Simulation summary

With PET-OMAD-S (machine-learned potential), we obtain for SnBa2S3 (P-3m1, no. 164) (remark: without LO-TO splitting) a highest phonon wavenumber at q = 0 (without LO–TO splitting) of 235 cm-1.

Calculations on Sc2TiO (Cmmm) (on the lattice of Sc2ZrO) with HSE06 yield a computed band gap Eg of 0.00 eV.

With r2SCAN, we obtain for PdPtFe2 (P4/mmm, no. 123) (biaxially strained by +2.4% in the (001) plane) an a-axis lattice constant of 3.949 Å, a cell length c of 3.619 Å, a calculated density of 12.16 g/cm³, a ⟨dNN⟩ of 2.678 Å, a smallest first-neighbour distance of iron of 2.678 Å and a d_max from Fe to its first coordination shell of 2.792 Å.

With rVV10, we obtain for ZrSn3S3Se5 (P3m1) an electron band mass of 0.44 mₑ.

Calculations on Sr3BaTe4 (P4/mmm, no. 123) with MACE-MPA-0 (machine-learned potential) yield a formation energy of -1.76 eV per atom.

With AM05, we obtain for LuIr (P63/mmc) (+2.4% uniaxial strain along [0001], other dimensions held) a mean density of states in a window of roughly ±0.2 eV centred on EF of 0.972 states/eV per atom, an average Fermi velocity of 3.455 10⁵ m/s, a strain energy per atom of 8.202 meV/atom and a uniaxial stress σ (positive in tension) of 4.950 GPa.

With r2SCAN, we obtain for Al4N2PAs (Pmm2, no. 25) an atomic volume of 15.2 Å³ per atom.

Calculations on TiZr2Al (I4/mmm) (on the lattice of ScZr2Al) with r2SCAN yield a ρ(300 K) of 53.0 μΩ·cm.

Calculations on Cd2Mg2SeTe3 (Amm2, no. 38) with r2SCAN (remark: without LO-TO splitting) yield a highest phonon wavenumber at q = 0 (without LO–TO splitting) of 275 cm-1.

Calculations on Ge4F4I3Br (Cm, no. 8) with rVV10 yield a lowest ω_opt(Γ) (< 0 if imaginary) of 31.04 cm-1.

Calculations on NiPdSi2 (Pmn21, no. 31) with PBEsol yield an atomic volume of 13.2 Å³ per atom.

Calculations on Cd2Hg3S3Se2 (Imm2) (+1.2% biaxial strain in the (001) plane) with r2SCAN yield a d_max from Hg to its first coordination shell of 2.667 Å and an out-of-plane strain ε⊥ for the (001) orientation of -1.863 %.

With HISS, we obtain for Cd2Be2STe3 (Pmm2, no. 25) a bulk modulus B0 of 57 GPa.

Calculations on AlGaBaSe4 (P4/nbm, no. 125) with optB88-vdW (remark: doubtful) yield a harmonic mean of the directional hole effective masses of 0.620 mₑ.

Calculations on AgYSSe (Cmm2, no. 35) (uniaxial [010] strain of +2.25%, laterally clamped) with r2SCAN yield a ⟨dNN⟩ of 2.701 Å, a smallest first-neighbour distance of silver of 2.674 Å and a d_max from Ag to its first coordination shell of 2.689 Å.

In experiments on GaSb (F-43m), the highest zone-centre phonon is 226 cm⁻¹ (by Raman scattering, on a bulk sample). Calculations on zinc-blende GaSb (F-43m) (+6.75% shear strain between [110] and [001]) with vdW-DF2 (remark: without LO-TO splitting) yield a highest phonon wavenumber at q = 0 (without LO–TO splitting) of 191 cm-1.

Calculations on In5Al (C2/m) with PBEsol yield a mean density of states in a window of roughly ±0.2 eV centred on EF of 0.420 states/eV per atom, an isotropically averaged Drude plasma energy of 10.59 eV and a (ρλ)_avg over directions of 6.845 10⁻¹⁶ Ω m².

Calculations on PbBa4O5 (I4, no. 79) ((001) biaxial strain, ε∥ = +3%, ε⊥ = 0) with PET-OMat-S (machine-learned potential) yield a strain energy per atom of 16.79 meV/atom and a half-trace of the in-plane stress tensor (compression negative) of 3.802 GPa.

Calculations on Cd3ZnSe4 (I-42m) with LDA yield an atomic volume of 25.8 Å³ per atom.

With HSE06, we obtain for PbFeMn2 (F-43m, no. 216) (remark: not the ground state) a magnetic moment of 2.95 Bohr magnetons per atom.

With PBEsol+DMFT, we obtain for TiB (Cmcm) a largest screened d-shell local moment in the paramagnetic phase of 0.094 μ_B, a largest unscreened (instantaneous) d-shell local moment of 1.574 μ_B and an effective mass enhancement of 1.140.

Calculations on antiperovskite AuCa3N with PBEsol (remark: without LO-TO splitting) yield a highest phonon wavenumber at q = 0 (without LO–TO splitting) of 325 cm-1.

Calculations on PtCu4 (I4/m) with MS-B86bl yield a computed band gap Eg of 0.00 eV.

With r2SCAN+D3(BJ)-ATM, we obtain for VLuYAsO8 (I-4m2, no. 119) a computed band gap Eg of 3.83 eV.